When ZrMn2Si2 (space group No. 139) is calculated with r2SCAN, the largest atomic magnetic moment is 2.33 Bohr magnetons, the net magnetization is 0.72 T, the magnitude of the spin polarization at the Fermi level is 14 % and the lowest energy among non-FM spin configurations, referenced to FM is 20 meV per magnetic atom.

When KCrCl3 (space group No. 15) is calculated with r²SCAN+U+rVV10, the largest atomic magnetic moment is 3.47 Bohr magnetons, the net magnetization is 0.39 T and the lowest energy among non-FM spin configurations, referenced to FM is 7 meV per magnetic atom.

When MnCoNiAs (space group P4/nmm) is calculated with PBE, the largest atomic magnetic moment is 3.38 Bohr magnetons, the net magnetization is 1.24 T, the magnitude of the spin polarization at the Fermi level is 15 % and the lowest energy among non-FM spin configurations, referenced to FM is 18 meV per magnetic atom.

We ran r²SCAN+U on MgMn2O4 (space group No. 74) and found that its largest atomic magnetic moment is 3.92 Bohr magnetons, its net magnetization is 0.00 T and its lowest energy among non-FM spin configurations, referenced to FM is -13 meV per magnetic atom. Measurements on MgMn2O4 (phase not stated) find a saturation moment per atom of 0.029 μB (4.2 K, approximate).

We ran HSE06 on MnFe2O4 (space group No. 63) and found that its largest atomic magnetic moment is 4.15 Bohr magnetons, its net magnetization is 0.00 T and its lowest energy among non-FM spin configurations, referenced to FM is -126 meV per magnetic atom. Measurements on MnFe2O4 (Fd-3m) find a saturation magnetisation of 0.48 T (polycrystal, 298 K). Measurements on MnFe2O4 (spinel, Fd-3m) find an ordered moment of 4.6 μB (powder, for Mn, 4.2 K, mean over tetrahedral A site, about 81% Mn, rest Fe, neutron diffraction).

We ran PBE on pyrochroite (Mn(OH)2) and found that its largest atomic magnetic moment is 4.19 Bohr magnetons, its net magnetization is 0.00 T and its lowest energy among non-FM spin configurations, referenced to FM is -27 meV per magnetic atom. In the lab, Mn(OH)2 (P-3m1) shows an ordered moment of 4.95 μB (for Mn, at a low temperature).

We ran r²SCAN+U on Mn11SiO24 (space group No. 65) and found that its largest atomic magnetic moment is 2.53 Bohr magnetons, its net magnetization is 0.00 T and its lowest energy among non-FM spin configurations, referenced to FM is -32 meV per magnetic atom.

When BaCo2O3(CO3) (space group No. 147) is calculated with r²SCAN+U, the largest atomic magnetic moment is 2.63 Bohr magnetons, the net magnetization is 0.00 T and the lowest energy among non-FM spin configurations, referenced to FM is -7 meV per magnetic atom.

When GdRhP (space group No. 109) is calculated with r2SCAN (remark: the magnetic order is undecided), the largest atomic magnetic moment is 7.05 Bohr magnetons, the net magnetization is 0.00 T, the magnitude of the spin polarization at the Fermi level is 0.0 % and the lowest energy among non-FM spin configurations, referenced to FM is -1 meV per magnetic atom.

We ran r2SCAN on CeTaO4 (space group Cmc21) and found that its largest atomic magnetic moment is 0.94 Bohr magnetons, its net magnetization is 0.14 T and its lowest energy among non-FM spin configurations, referenced to FM is 1 meV per magnetic atom.

When Gd2Ru3Ge5 (space group No. 72) is calculated with r2SCAN, the largest atomic magnetic moment is 7.06 Bohr magnetons, the net magnetization is 0.00 T, the magnitude of the spin polarization at the Fermi level is 0.0 % and the lowest energy among non-FM spin configurations, referenced to FM is -8 meV per magnetic atom.

When Li4CuNi3O8 (space group No. 12) is calculated with r²SCAN+U, the largest atomic magnetic moment is 0.97 Bohr magnetons, the net magnetization is 0.09 T and the lowest energy among non-FM spin configurations, referenced to FM is -3 meV per magnetic atom.

We ran PBE+U on LiMnFeO3 (space group No. 21) and found that its largest atomic magnetic moment is 4.00 Bohr magnetons, its net magnetization is 0.00 T and its lowest energy among non-FM spin configurations, referenced to FM is -250 meV per magnetic atom.

When Ru2TiSb (space group No. 139) is calculated with PBE, the largest atomic magnetic moment is 0.40 Bohr magnetons, the net magnetization is 0.17 T, the magnitude of the spin polarization at the Fermi level is 77 % and the lowest energy among non-FM spin configurations, referenced to FM is 2 meV per magnetic atom.

We ran r²SCANh on Cu2Pd3F10 (space group No. 14) and found that its largest atomic magnetic moment is 1.43 Bohr magnetons and its net magnetization is 0.12 T.

When CePt4Al4 (space group No. 67) is calculated with r2SCAN, the largest atomic magnetic moment is 0.95 Bohr magnetons, the net magnetization is 0.00 T, the magnitude of the spin polarization at the Fermi level is 0.0 % and the lowest energy among non-FM spin configurations, referenced to FM is -16 meV per magnetic atom.

We ran r²SCAN+rVV10 on ReO2Cl2 (space group C2/m) and found that its largest atomic magnetic moment is 0.10 Bohr magnetons, its net magnetization is 0.00 T and its lowest energy among non-FM spin configurations, referenced to FM is -14 meV per magnetic atom.

When U2CAs (space group No. 166) is calculated with r2SCAN, the largest atomic magnetic moment is 1.91 Bohr magnetons, the net magnetization is 0.00 T, the magnitude of the spin polarization at the Fermi level is 0.0 % and the lowest energy among non-FM spin configurations, referenced to FM is -34 meV per magnetic atom.

We ran r2SCAN on Ni11Fe4S16 (space group No. 156) and found that its largest atomic magnetic moment is 3.54 Bohr magnetons, its net magnetization is 0.06 T, its magnitude of the spin polarization at the Fermi level is 24 % and its lowest energy among non-FM spin configurations, referenced to FM is -104 meV per magnetic atom.

When TlGd4O4Br (space group No. 131) is calculated with r2SCAN, the largest atomic magnetic moment is 6.87 Bohr magnetons, the net magnetization is 0.07 T, the magnitude of the spin polarization at the Fermi level is 49 % and the lowest energy among non-FM spin configurations, referenced to FM is -9 meV per magnetic atom.

When FeI2F (space group No. 131) is calculated with r²SCAN+rVV10, the largest atomic magnetic moment is 3.64 Bohr magnetons, the net magnetization is 0.00 T and the lowest energy among non-FM spin configurations, referenced to FM is -42 meV per magnetic atom.

When RuOF2 (space group Cmc21) is calculated with r²SCAN+rVV10, the largest atomic magnetic moment is 0.94 Bohr magnetons, the net magnetization is 0.00 T and the lowest energy among non-FM spin configurations, referenced to FM is -162 meV per magnetic atom.

We ran r2SCAN on Ta2VCo (space group No. 225) and found that its largest atomic magnetic moment is 1.32 Bohr magnetons, its net magnetization is 0.03 T and its magnitude of the spin polarization at the Fermi level is 71 %.

When A-site-ordered perovskite CaCu3Fe4O12 (space group No. 204) is calculated with r2SCAN, the largest atomic magnetic moment is 3.14 Bohr magnetons, the net magnetization is 0.80 T, the magnitude of the spin polarization at the Fermi level is 69 % and the lowest energy among non-FM spin configurations, referenced to FM is 51 meV per magnetic atom.